- Y7Te8I5 (space group No. 44): r2SCAN+rVV10 formation energy -1.60 eV per atom
- KPO3 (space group Cmc21): PBE volume 17.2 Å³ per atom [experiment: KPO3 (Pnma): volume = 17.11 Å³/atom (diffraction)]
- LiBeN (space group I-4m2): r2SCAN formation energy -0.51 eV per atom
- LiFe2WO6 (space group No. 43): r2SCAN+U largest atomic moment 3.94 μB, lead of parallel spins over the best other order -14.3 meV per magnetic atom
- MgFe2O4 (space group Cmcm): HSE06 theoretical least direct gap 3.32 eV, density 4.90 g/cm³, energy above competing phases 114 meV/atom [experiment: MgFe2O4 (spinel, Fd-3m): density = 4.52 g/cm³ (X-ray density)]
- CsIrF4 (space group No. 127): r2SCAN+rVV10 density 6.75 g/cm³, energy above competing phases 103 meV/atom, cohesive energy 4.09 eV/atom
- HgPtSe3 (space group R-3): r2SCAN+rVV10 volume 23.0 Å³ per atom
- MnPdHg8 (space group I4mm): r2SCAN net magnetic moment 0.00 μB per atom
- Mn2Ir2Al (space group No. 139), double counting: fixed, kelvin: 600: PBEsol+DMFT at 600 K with a fixed double counting, paramagnetic paramagnet's gap by DMFT 0.0 eV, paramagnet's largest lasting local moment along one axis by DMFT 3.7 μB, largest instantaneous local moment along one axis by DMFT 3.83 μB
- La3PtSi6 (space group Cmcm): r2SCAN formation energy -0.87 eV per atom
- TiS2 (space group No. 205): PBE volume 18.1 Å³ per atom [experiment: TiS2 (C2/m): volume = 39.12 Å³/atom (diffraction)]
- MnMo2N3 (space group No. 194): r2SCAN net magnetic moment 0.00 μB per atom
- anticotunnite Li2S: HSE06 theoretical band gap 4.93 eV
- half-Heusler FeTiTe: r2SCAN+rVV10 net magnetic moment 0.00 μB per atom
- EuYbGa4 (space group No. 187): r2SCAN formation energy -0.65 eV per atom
- Li2BaMgAs2 (space group No. 12), spin-restricted: PBE formation energy -0.87 eV per atom
- RbNi2Se2 (space group No. 139): r2SCAN+rVV10 formation energy -0.63 eV per atom
- SrNi2Ge2 (space group No. 139): PBE density 6.37 g/cm³, energy above competing phases -25 meV/atom, cohesive energy 4.23 eV/atom, states at Fermi level 0.65 per eV per atom
- Ba2Pd4GaSn (space group No. 10): r2SCAN+rVV10 density 7.58 g/cm³, cohesive energy 4.30 eV/atom, states at Fermi level 0.523 per eV per atom
- BaB6O10 (space group P21): r2SCAN volume 8.4 Å³ per atom
- Sc6Ni8Pt8Si7 (space group Fm-3m): the learned potential PET-OMATPES, at its own relaxed structure and not DFT's volume in a learned potential, at its own relaxed structure 14.08 Å³ per atom, formation energy in a learned potential, at its own relaxed structures -0.904 eV per atom, energy above rivals in a learned potential, at its own relaxed structures 76 meV per atom
- K2CuCl3F (space group No. 38): r2SCAN+rVV10 spin polarisation of a current along its best direction 0.0 %, largest altermagnetic splitting 0.00 eV, mean altermagnetic splitting 0.000 eV
- Mn2TiRuO6 (space group No. 73): r2SCAN+U volume 11.1 Å³ per atom
- BaCaSn (space group No. 194): optB86b-vdW volume 35.6 Å³ per atom